Computed values

Mn<sub>3</sub>Pd<sub>5</sub> in P2/m, no. 10 was studied in DFT (r2SCAN), where its net spin moment equals 0.00 μB/atom.
BaEr<sub>2</sub>PdO<sub>5</sub> in Immm, no. 71 was studied in hybrid DFT (HSE06), where its net spin moment equals 0.81 μB/atom.
SmOCl in R-3m, no. 166 was studied in DFT-PBEsol, where its net spin moment equals 1.67 μB/atom.
Within DFT-PBEsol, Na<sub>2</sub>OsCl<sub>6</sub> in R-3, no. 148 is found to have a net spin moment of 0.22 μB/atom.
Within vdW-DF-cx, Fe<sub>4</sub>STe<sub>3</sub> in P4mm, no. 99 is found to have a net spin moment of 1.07 μB/atom.
V<sub>2</sub>Cr<sub>2</sub>Al<sub>5</sub> in Immm, no. 71 ((001) in-plane biaxial strain of +2%, no out-of-plane cell relaxation) was studied in DFT (r2SCAN), where its net spin moment equals 0.17 μB/atom.
Cr<sub>3</sub>PtN in P-4m2, no. 115 was studied in mBEEF, where its net spin moment equals 0.00 μB/atom.
Mn<sub>4</sub>Fe<sub>2</sub>PbSi in P-4m2, no. 115 was studied in OFR2 (remark: doubtful), where its net spin moment equals 0.50 μB/atom.
Within DFT-PBEsol, Sc<sub>3</sub>Cu<sub>4</sub> in I4/mmm, no. 139 ((001) in-plane biaxial strain of +1.6%, no out-of-plane cell relaxation) is found to have a net spin moment of 0.08 μB/atom.
Fe<sub>6</sub>GaTl in P4/mmm, no. 123 (+1.5% biaxial strain parallel to (001)) was studied in rMS-RPBEl, where its net spin moment equals 1.79 μB/atom.
Pd6CoAl2 in Fmmm was studied in r2SCAN+rVV10 (remark: not the ground state), where its net spin moment equals 0.25 μB/atom.
Within DFT-PBEsol, CsErS2 in P63/mmc (remark: not the ground state) is found to have a net spin moment of 0.75 μB/atom.
Eu<sub>3</sub>ScPt<sub>4</sub> in P4/mmm, no. 123 was studied in hybrid DFT (HSE06), where its net spin moment equals 2.65 μB/atom.
Within hybrid DFT (HSE06), DyCoGa<sub>5</sub> in P4/mmm, no. 123 is found to have a net spin moment of 0.73 μB/atom.
PrNiSi in P4/nmm was studied in PBEsol+U (remark: doubtful: the run may have ended in a false, metastable or unconverged electronic or spin state), where its net spin moment equals 0.87 μB/atom.
Within DFT-PBEsol, LiMgFeO3 in Imm2 (+1.5% uniaxial strain along [001], other dimensions held) (remark: doubtful: it relaxed to a cell whose proportions differ from the given one's by over 8%) is found to have a net spin moment of 0.00 μB/atom.
TaNi<sub>7</sub> in Fm-3m, no. 225 was studied in DFT (r2SCAN), where its net spin moment equals 0.28 μB/atom.
Measurements on unstrained Fe0.25Pt0.75 (alloy, Fm-3m) find a saturation moment per atom of 0.94 μB (4.2 K, magnetization). FePt<sub>3</sub> in I4/mmm, no. 139 (+1.5% biaxial strain parallel to (001)) was studied in HSE12s, where its net spin moment equals 1.25 μB/atom.
Within DFT-PBEsol, SnReF<sub>6</sub> in R-3, no. 148 (in the PbReF<sub>6</sub> lattice) is found to have a net spin moment of 0.38 μB/atom.
Pt<sub>3</sub>Mn<sub>4</sub> in R3, no. 146 was studied in r2SCAN+rVV10 (remark: not the ground state), where its net spin moment equals 2.38 μB/atom.
SiMnSe<sub>4</sub> in C2/m, no. 12 (+1% biaxial strain parallel to (100)) was studied in HSE12s, where its net spin moment equals 0.50 μB/atom.
RbH<sub>3</sub>Cu<sub>2</sub>S<sub>2</sub>O<sub>10</sub> in C2/m, no. 12 was studied in LDA+U (remark: not the ground state), where its net spin moment equals 0.11 μB/atom.
MnCo<sub>2</sub>In in Fm-3m, no. 225 was studied in HSE12, where its net spin moment equals 1.98 μB/atom.
Within LDA (VWN)+U, a sheet of CrOCl is found to have a net spin moment of 1.00 μB/atom.
Within revTPSS, ZrVNi<sub>2</sub>Si<sub>4</sub> in P4mm, no. 99 is found to have a net spin moment of 0.11 μB/atom.
ZrVS<sub>4</sub> in P-3m1, no. 164 was studied in r2SCAN+D3(BJ)-ATM, where its net spin moment equals 0.17 μB/atom.
FePtPdNi in I-4m2, no. 119 was studied in SOGGA, where its net spin moment equals 1.07 μB/atom.
GdGa2 in P6/mmm (+3% uniaxial strain along [1-100]) was studied in DFT-PBEsol, where its net spin moment equals 2.39 μB/atom.
In the lab, Fe2AlB2 (Cmmm) shows a net moment of 0.48 μB/atom (at 2 K, by magnetometry, on a single crystal). Within DFT (r2SCAN), Fe2AlB2 in Cmmm is found to have a net spin moment of 0.60 μB/atom.
Mn<sub>2</sub>Fe<sub>4</sub>CoNi<sub>5</sub> in Pmm2, no. 25 (+1% strain along the [010] axis, no transverse cell relaxation) was studied in DFT-PBEsol, where its net spin moment equals 1.23 μB/atom.
Within SCAN+rVV10, Co<sub>9</sub>AgCu<sub>2</sub> in P-1, no. 2 (-1.5% biaxial strain parallel to (001)) is found to have a net spin moment of 1.40 μB/atom.
FeCoSe in P-3m1, no. 164 was studied in r2SCAN+D3(BJ), where its net spin moment equals 1.66 μB/atom.